First-principles data

Compound  Space group  measured  Theory  V/N [Å^3/atom]
trigonal TlGeSbO6  P-31c  -  r2SCAN  11.9
trigonal Pu2PON  P3m1  -  r2SCAN  16.8
orthorhombic Ag6CuMg5  Immm  -  r2SCAN  17.4
hexagonal In3Ir2Hf3  P-62m  -  r2SCAN  19.7
hexagonal SnNb4B2As  P-6m2  -  r2SCAN  15.7
Sr4Pd5PtP6  Immm  -  r2SCAN  19.1
tetragonal Mg2Tl3F7  I4/mmm  -  r2SCAN  15.2
Ta3Mo13  Amm2  -  r2SCAN  16.0
monoclinic UCu4Tl3Se6  P21/c  volume = 23.15 Å³/atom (100 K, diffraction)  r2SCAN  24.1
monoclinic Pt7Ru5  Cm  -  r2SCAN  14.5
Tl3Sc2PuS6  C2/m  -  r2SCAN  24.7
orthorhombic Ba2Sb2As  Immm  -  r2SCAN+rVV10  33.6
tetragonal NiFeTi2  P4/mmm  -  r2SCAN  13.3
tetragonal GaPdHf4  P4/mcc  -  r2SCAN  19.6
monoclinic PmCeCs2Se4  P2/m  -  r2SCAN+rVV10  34.3
Pd2Pt5P2  P-1  -  r2SCAN  15.2